{"formula": "PtPd2 intermetallic", "sg": "P-3m1", "case": "+2% biaxial strain in the (0001) plane", "xc": "HSE06", "atomic volume [Å^3/atom]": 15.2}
{"formula": "ordered Mg0.5Cd0.5S0.5Te0.5", "sg": "P3m1", "case": "+1% uniaxial strain along [0001]", "xc": "r2SCAN", "atomic volume [Å^3/atom]": 29.2}
{"formula": "lithium cadmium gallium telluride (LiCd2GaTe4)", "sg": "I-42m", "xc": "HSE06", "atomic volume [Å^3/atom]": 32.7}
{"formula": "TiSe", "sg": "P63/mmc", "xc": "HSE06", "atomic volume [Å^3/atom]": 16.7, "experimental value": "volume 17.06 Å³/atom (diffraction)"}
{"formula": "Tl2HgSiSe4", "sg": "I-42m", "case": "at 0.5 GPa", "xc": "MACE-MPA-0 (machine-learned potential)", "atomic volume [Å^3/atom]": 28.8}
{"formula": "In2Ga4Sb5P", "sg": "Cm", "xc": "PBEsol", "atomic volume [Å^3/atom]": 28.8}
{"formula": "ordered Mg0.25Cd0.5Hg0.25S", "sg": "I-42m", "case": "-1% biaxial strain in the (001) plane", "xc": "PBEsol", "atomic volume [Å^3/atom]": 24.1}
{"formula": "sodium lithium strontium bromide (NaLiSrBr4)", "sg": "Cm", "xc": "r2SCAN", "atomic volume [Å^3/atom]": 31.5}